DFT results

calcite-type aluminium orthoborate / DD-r2SCANH / calculated bandgap: 10.12 eV
ordered Ba$_{0.5}$Sr$_{1.5}$GaNbO$_{6}$ (space group P4/nmm) / hybrid DFT (HSE06) / calculated bandgap: 4.80 eV
BaAgSb (space group P6$_{3}$/mmc) / HSEsol / calculated bandgap: 0.44 eV
CdP$_{2}$O$_{6}$N$_{2}$H$_{6}$ (space group P2$_{1}$) / hybrid DFT (HSE06) / calculated bandgap: 6.14 eV
NaScSiO4 (space group Pnma) / DFT (r2SCAN) / calculated bandgap: 5.06 eV
RbNaLiCuTe2 (space group P4mm) / HSE06+D3 / calculated bandgap: 1.91 eV
Cd$_{4}$ZnBe$_{3}$S$_{8}$ (space group P1) / G0W0 with spin-orbit coupling / calculated bandgap: 3.75 eV
BaSrC4 (space group C2) / DFT (r2SCAN) / calculated bandgap: 2.39 eV
KLa$_{2}$GaSe$_{5}$ (space group I4/mcm) / hybrid DFT (HSE06) / calculated bandgap: 1.20 eV
Li$_{2}$Zn$_{2}$S$_{3}$ (space group P4$_{2}$/nmc) / hybrid DFT (HSE06) / calculated bandgap: 3.63 eV
LiFeTiO$_{4}$ (space group Pnma) / r2SCAN+U / calculated bandgap: 2.72 eV
BaZrSe3 (space group Pnma) / hybrid DFT (HSE06) / calculated bandgap: 0.94 eV
Sr$_{10}$Sb$_{2}$Te$_{7}$ (space group I$\bar{4}$m2) / G0W0 with spin-orbit coupling / calculated bandgap: 1.46 eV
HfTiS6 (space group Pm) / hybrid DFT (HSE06) / calculated bandgap: 1.47 eV
corundum-type V2O3 (space group R-3c) / hybrid DFT (HSE06) / calculated bandgap: 1.62 eV [expt.: V2O3 (C2/c): band gap 0.6 eV (at an unstated temperature)]
La$_{5}$Zn$_{3}$P$_{3}$O$_{5}$Br$_{2}$ (space group P4/nmm) / DFT (r2SCAN) / calculated bandgap: 0.91 eV
Cu3Se2S (space group Cmcm) / hybrid DFT (HSE06) / calculated bandgap: 0.00 eV
Hf2Ti9SbO24 (space group P1) / hybrid DFT (HSE06) / calculated bandgap: 2.08 eV
CoIr$_{2}$ (space group P6$_{3}$/mmc) / DFT-LDA / calculated bandgap: 0.00 eV
KNaIn2F6 (space group Pc) / hybrid DFT (HSE06) / calculated bandgap: 4.58 eV
Cu3Ga4PS6 (space group R3) / DFT (r2SCAN) / calculated bandgap: 1.39 eV
SiO2 (space group R-3) / DFT (r2SCAN) / calculated bandgap: 6.51 eV [expt.: SiO2 (phase not stated): band gap 9.0 eV (indirect)]
LiCuMgSiO$_{4}$ (space group Pc) / hybrid DFT (HSE06) / calculated bandgap: 2.85 eV
Si4O8Se (space group P1) / DFT (r2SCAN) / calculated bandgap: 2.05 eV
Ba$_{3}$O$_{2}$(O$_{2}$) (space group P6$_{3}$mc) / hybrid DFT (HSE06) / calculated bandgap: 3.49 eV
Cd$_{7}$Sb$_{2}$Te$_{4}$ (space group C2/c) / G0W0 with spin-orbit coupling / calculated bandgap: 0.78 eV
Mg7Cd3Zn2As8 (space group Pmm2) / r2SCANh / calculated bandgap: 1.33 eV
copper indium selenide (space group Pna2$_{1}$) / r2SCAN+rVV10 / calculated bandgap: 0.07 eV [expt.: CuInSe2 (I-42d): band gap 1.04 eV (298 K)]
TiMoAl$_{2}$Si$_{2}$ (space group Amm2) / DFT (r2SCAN) / calculated bandgap: 0.00 eV
lithium aluminium oxide (space group Pna2$_{1}$) / GW (G0W0@r2SCAN) / calculated bandgap: 8.58 eV
Zn$_{3}$BN$_{3}$ (space group P6$_{3}$/m) / hybrid DFT (HSE06) / calculated bandgap: 2.24 eV
Sc$_{2}$TeSe$_{2}$ (space group R$\bar{3}$m) / HSE06+D3 / calculated bandgap: 1.60 eV